Relaxed structures from a DFT study of interstitial Pt in CdS (F-43m)

They can include metastable forms and reference structures, such as a clean host or a free molecule. Learned potentials proposed many of the starting structures, and made any amorphous part.

A periodic cell (Cd27PtS27, charge +3, net moment 1 μB), relaxed in HSE06:
55
Lattice="-8.8163 0 8.8163 0 8.8163 8.8163 -8.8163 8.8163 0" pbc="T T T"
Cd -0.11 0.15 0.131
Cd -2.879 2.884 0.058
Cd -5.748 5.768 0.131
Cd -2.718 0.196 2.761
Cd -0.086 2.844 2.832
Cd -5.861 2.989 2.925
Cd -2.976 5.851 2.934
Cd -8.759 5.861 2.996
Cd -5.853 8.764 2.991
S -4.397 4.387 4.423
S -7.316 7.316 4.438
S -10.239 10.276 4.469
Cd -5.903 0.422 5.847
Cd -2.958 2.945 5.878
Cd -8.842 2.998 5.889
Cd -5.859 5.858 5.897
Cd -0.428 5.921 5.929
Cd -8.762 8.761 5.903
Cd -2.979 8.816 5.899
Cd -11.651 5.774 6.005
Cd -5.733 11.584 6.029
S -7.337 4.389 7.354
S -4.392 7.318 7.364
S -10.28 7.352 7.355
S -13.175 10.289 7.407
S -7.356 10.258 7.371
S -10.305 13.149 7.419
Cd -5.885 2.955 8.806
Cd -8.83 5.854 8.768
Cd -2.958 5.869 8.819
Cd -5.858 8.811 8.78
Cd -11.718 8.781 8.857
Cd -8.773 11.713 8.87
S -7.414 7.394 10.218
S -10.264 4.413 10.305
S -13.208 7.349 10.305
S -16.103 10.261 10.315
S -10.296 10.286 10.288
S -4.424 10.253 10.308
S -13.181 13.166 10.294
S -7.351 13.225 10.29
S -10.247 16.107 10.291
Cd -5.843 5.949 11.37
Cd -8.839 8.834 11.736
Cd -11.715 11.72 11.802
S -10.351 7.393 13.17
S -13.208 10.26 13.22
S -7.425 10.368 13.153
S -10.295 13.238 13.219
S -16.054 13.167 13.343
S -13.376 16.046 13.43
Pt -15.248 15.051 14.206
S -10.266 10.259 16.143
S -15.984 16.067 16.084
S -13.156 13.145 16.241

A periodic cell (Cd27PtS27, charge +4), relaxed in DD-RSH-CAM:
55
Lattice="-8.8163 0 8.8163 0 8.8163 8.8163 -8.8163 8.8163 0" pbc="T T T"
Cd -2.885 2.889 0.058
Cd -0.145 0.172 0.158
Cd -5.724 5.721 0.192
Cd -2.703 0.207 2.74
Cd -0.148 2.796 2.772
Cd -5.857 2.986 2.934
Cd -3.001 5.854 2.93
Cd -8.75 5.867 3.006
Cd -5.86 8.767 3.004
S -4.395 4.383 4.43
S -7.31 7.316 4.442
S -10.239 10.281 4.465
Cd -5.899 0.498 5.841
Cd -2.96 2.945 5.883
Cd -8.833 2.996 5.894
Cd -5.853 5.861 5.902
Cd -0.525 5.886 5.867
Cd -8.747 8.764 5.893
Cd -2.982 8.821 5.903
Cd -11.588 5.728 6.03
Cd -5.695 11.565 6.063
S -10.277 7.366 7.339
S -7.33 4.387 7.355
S -4.384 7.318 7.367
S -13.167 10.279 7.417
S -7.351 10.26 7.364
S -10.303 13.14 7.43
Cd -8.835 5.856 8.746
Cd -5.88 2.959 8.805
Cd -2.956 5.874 8.823
Cd -5.847 8.814 8.774
Cd -11.709 8.764 8.862
Cd -8.76 11.702 8.87
S -7.439 7.414 10.193
S -10.267 4.431 10.303
S -13.222 7.362 10.303
S -16.104 10.266 10.315
S -10.305 10.293 10.272
S -4.421 10.255 10.313
S -13.172 13.158 10.3
S -7.362 13.21 10.307
S -10.242 16.106 10.297
Cd -5.914 5.907 11.282
Cd -8.855 8.842 11.715
Cd -11.707 11.709 11.808
S -10.372 7.412 13.142
S -7.439 10.361 13.14
S -13.212 10.267 13.22
S -10.279 13.224 13.209
S -15.985 13.3 13.432
S -13.362 15.977 13.4
Pt -15.175 15.137 14.271
S -10.266 10.264 16.144
S -16.024 15.976 16.093
S -13.151 13.161 16.245

A periodic cell (Cd27PtS27, charge +3, net moment 1 μB), relaxed in DD-RSH-CAM with forces of up to 0.10 eV/Å left:
55
Lattice="-8.8163 0 8.8163 0 8.8163 8.8163 -8.8163 8.8163 0" pbc="T T T"
Cd -0.104 0.144 0.125
Cd -2.88 2.882 0.059
Cd -5.747 5.769 0.133
Cd -2.725 0.186 2.77
Cd -0.082 2.846 2.835
Cd -5.861 2.989 2.923
Cd -2.975 5.851 2.934
Cd -8.759 5.861 2.996
Cd -5.854 8.764 2.991
S -4.397 4.387 4.423
S -7.316 7.316 4.439
S -10.24 10.277 4.468
Cd -5.902 0.431 5.846
Cd -2.956 2.944 5.879
Cd -8.844 2.999 5.888
Cd -5.858 5.857 5.898
Cd -0.428 5.917 5.929
Cd -8.762 8.761 5.902
Cd -2.978 8.816 5.897
Cd -11.65 5.773 6.005
Cd -5.736 11.585 6.026
S -7.337 4.388 7.355
S -4.391 7.318 7.365
S -10.281 7.353 7.354
S -13.173 10.291 7.409
S -7.356 10.26 7.369
S -10.305 13.147 7.422
Cd -5.884 2.954 8.808
Cd -8.831 5.854 8.768
Cd -2.957 5.867 8.82
Cd -5.859 8.812 8.78
Cd -11.717 8.781 8.858
Cd -8.773 11.711 8.87
S -7.415 7.394 10.216
S -10.265 4.413 10.305
S -13.208 7.35 10.305
S -16.104 10.26 10.314
S -10.295 10.285 10.289
S -4.424 10.252 10.309
S -13.18 13.164 10.294
S -7.352 13.226 10.289
S -10.247 16.107 10.29
Cd -5.845 5.947 11.367
Cd -8.839 8.833 11.735
Cd -11.715 11.719 11.802
S -10.35 7.392 13.171
S -13.209 10.261 13.219
S -7.427 10.372 13.15
S -10.297 13.24 13.217
S -16.055 13.178 13.337
S -13.386 16.047 13.429
Pt -15.237 15.047 14.22
S -10.266 10.259 16.143
S -15.982 16.073 16.078
S -13.158 13.147 16.24

A periodic cell (Cd27PtS27, charge +2), relaxed in DD-RSH-CAM:
55
Lattice="-8.8163 0 8.8163 0 8.8163 8.8163 -8.8163 8.8163 0" pbc="T T T"
Cd -2.846 0.41 2.847
Cd -5.922 3.042 2.9
Cd -2.894 5.775 2.897
Cd -5.967 8.426 2.853
S -4.408 4.4 4.411
S -7.484 7.137 4.434
S -10.141 10.485 4.434
Cd -11.803 6.435 5.832
Cd -8.817 8.814 5.798
Cd -5.833 11.203 5.838
Cd -2.898 3.041 5.921
Cd -5.925 5.774 5.923
Cd -5.975 0.409 5.973
Cd -2.847 8.424 5.969
S -7.408 4.32 7.409
S -10.238 7.437 7.398
S -7.388 10.177 7.395
S -10.224 13.288 7.409
S -4.431 7.134 7.484
S -13.202 10.484 7.493
Cd -8.818 0.009 8.819
Cd -8.818 5.873 8.817
Cd -11.84 8.813 8.818
Cd -5.792 8.812 8.818
Cd -8.816 11.744 8.818
Cd -14.733 11.826 9.031
Cd -11.709 14.635 9.013
S -4.432 10.488 10.144
S -10.224 4.321 10.23
S -13.201 7.137 10.154
S -7.393 7.434 10.239
S -10.239 10.176 10.244
S -7.408 13.291 10.229
S -16.101 10.162 10.35
S -10.348 16.275 10.346
S -13.21 13.217 10.776
Cd -17.418 11.826 11.721
Cd -9.016 14.64 11.71
Cd -5.827 6.429 11.803
Cd -8.815 8.81 11.841
Cd -11.798 11.204 11.796
S -10.146 7.134 13.206
S -13.221 9.717 13.228
S -7.494 10.487 13.205
S -15.673 13.217 13.241
Pt -13.223 13.224 13.228
S -10.774 13.224 13.214
S -13.226 16.731 13.226
Cd -9.036 11.828 14.731
Cd -17.43 14.633 14.741
S -13.236 13.224 15.679
S -10.347 10.163 16.105
S -16.105 16.275 16.107
Cd -11.718 11.828 17.421
Cd -14.74 14.638 17.437

A periodic cell (Cd27PtS27, charge +1, net moment 1 μB), relaxed in DD-RSH-CAM with forces of up to 0.13 eV/Å left:
55
Lattice="-8.8163 0 8.8163 0 8.8163 8.8163 -8.8163 8.8163 0" pbc="T T T"
Cd -5.879 8.708 2.849
Cd -2.866 0.123 2.873
Cd -5.86 2.976 2.902
S -4.384 4.403 4.382
S -7.338 7.317 4.383
S -10.217 10.317 4.415
Cd -8.789 2.976 5.834
Cd -8.886 8.701 5.84
Cd -5.859 0.114 5.853
Cd -2.907 2.977 5.858
Cd -5.852 5.867 5.852
Cd -2.848 8.71 5.883
Cd -5.88 10.958 5.87
S -7.323 4.405 7.322
S -4.381 7.317 7.34
S -13.178 10.326 7.334
S -10.251 13.235 7.34
S -10.306 7.291 7.355
S -7.452 10.063 7.458
Cd -8.808 0.081 8.815
Cd -11.659 2.881 8.812
Cd -5.837 2.978 8.787
Cd -8.79 5.862 8.793
Cd -14.775 5.992 8.845
Cd -11.742 8.832 8.786
Cd -8.817 11.769 8.809
Cd -11.711 14.7 8.823
Cd -5.834 8.701 8.891
S -13.168 7.319 10.246
S -4.407 10.316 10.223
S -7.341 13.231 10.244
S -10.252 4.383 10.271
S -7.351 7.291 10.313
S -16.091 10.294 10.273
S -10.265 10.274 10.257
S -13.184 13.226 10.284
S -10.258 16.206 10.262
Cd -8.795 2.888 11.68
Cd -11.736 5.858 11.728
Cd -8.796 8.835 11.732
Cd -11.732 11.747 11.726
Cd -8.817 14.697 11.708
Cd -14.561 14.777 11.719
S -13.098 10.07 13.101
S -10.251 7.32 13.164
S -7.338 10.325 13.172
S -10.28 13.222 13.178
S -16.25 13.353 13.178
S -13.167 16.317 13.172
Pt -14.471 13.564 14.508
Cd -11.705 14.778 14.555
Cd -8.855 5.995 14.768
S -10.264 10.29 16.097
S -16.15 16.277 16.147
S -13.142 13.361 16.279

A periodic cell (Cd27PtS27), relaxed in DD-RSH-CAM with forces of up to 0.21 eV/Å left:
55
Lattice="-8.8163 0 8.8163 0 8.8163 8.8163 -8.8163 8.8163 0" pbc="T T T"
Cd -5.867 8.702 2.837
Cd -2.871 0.129 2.877
Cd -5.864 2.974 2.897
S -4.383 4.405 4.379
S -7.335 7.314 4.376
S -10.217 10.326 4.405
Cd -8.804 2.981 5.837
Cd -8.883 8.715 5.827
Cd -5.865 0.098 5.858
Cd -2.902 2.977 5.86
Cd -5.854 5.868 5.855
Cd -2.837 8.708 5.871
Cd -5.88 11.023 5.882
S -7.329 4.409 7.326
S -10.298 7.304 7.325
S -4.376 7.317 7.338
S -13.183 10.328 7.338
S -10.251 13.236 7.347
S -7.452 10.047 7.457
Cd -8.807 0.086 8.823
Cd -11.692 2.913 8.778
Cd -5.839 2.983 8.799
Cd -8.809 5.884 8.802
Cd -11.741 8.808 8.781
Cd -8.814 11.75 8.802
Cd -11.71 14.699 8.825
Cd -5.829 8.71 8.89
S -13.185 7.3 10.232
S -4.401 10.32 10.225
S -7.348 13.227 10.24
S -10.242 4.366 10.266
S -7.334 7.3 10.305
S -16.094 10.295 10.28
S -10.284 10.273 10.268
S -13.184 13.235 10.284
S -10.259 16.207 10.266
Cd -11.721 5.856 11.706
Cd -8.797 8.818 11.728
Cd -17.568 11.747 11.719
Cd -11.762 11.747 11.749
Cd -8.817 14.691 11.706
Cd -14.571 14.748 11.784
S -13.108 10.05 13.109
S -16.258 13.404 13.102
S -10.244 7.303 13.173
S -7.344 10.326 13.176
S -10.28 13.227 13.171
S -13.166 16.345 13.167
Pt -14.539 13.528 14.604
Cd -11.771 14.748 14.554
Cd -17.606 14.757 14.745
S -10.265 10.285 16.103
S -16.165 16.285 16.161
S -13.029 13.424 16.307
Cd -14.753 14.739 17.583

A periodic cell (Cd27PtS27, charge +1, atomic moments summing to 0.8 μB), relaxed in r2SCAN:
55
Lattice="-8.8163 0 8.8163 0 8.8163 8.8163 -8.8163 8.8163 0" pbc="T T T"
Cd -2.982 2.977 0.029
Cd -8.795 5.998 2.848
Cd -5.967 8.706 2.934
Cd -2.96 0.124 2.954
Cd -5.913 2.977 2.956
Cd -0.03 2.978 2.979
Cd -2.965 5.869 2.965
S -4.433 4.402 4.432
S -7.389 7.317 4.463
S -10.295 10.325 4.458
Cd -2.958 2.978 5.908
Cd -5.904 5.859 5.894
Cd -8.846 8.831 5.892
Cd -5.901 11.754 5.896
Cd -8.809 14.702 5.922
Cd -5.955 0.141 5.961
Cd -8.826 2.881 5.973
Cd -2.929 8.707 5.968
S -10.29 7.274 7.308
S -7.363 4.383 7.38
S -4.47 7.318 7.382
S -13.212 10.321 7.421
S -7.373 10.275 7.364
S -10.292 13.234 7.381
Cd -11.794 8.695 8.743
Cd -8.811 0.091 8.82
Cd -5.952 2.89 8.844
Cd -8.84 5.867 8.843
Cd -2.854 6.002 8.781
Cd -5.904 8.834 8.835
Cd -8.822 11.77 8.813
Cd -5.926 14.699 8.816
S -10.167 10.056 10.173
S -13.276 13.369 10.183
S -10.31 4.406 10.31
S -13.249 7.313 10.294
S -7.301 7.274 10.294
S -4.464 10.323 10.291
S -7.389 13.229 10.293
S -10.297 16.294 10.293
S -16.176 10.294 10.363
Cd -8.739 8.695 11.798
Cd -11.766 10.936 11.757
Cd -14.7 14.768 11.912
Pt -11.949 13.533 11.987
S -7.414 10.319 13.22
S -10.291 7.312 13.25
S -16.169 13.225 13.264
S -10.154 13.377 13.316
S -13.282 16.353 13.287
S -13.359 10.057 13.364
Cd -11.919 14.769 14.714
S -10.356 10.289 16.187
S -13.27 13.221 16.174
S -16.187 16.205 16.192
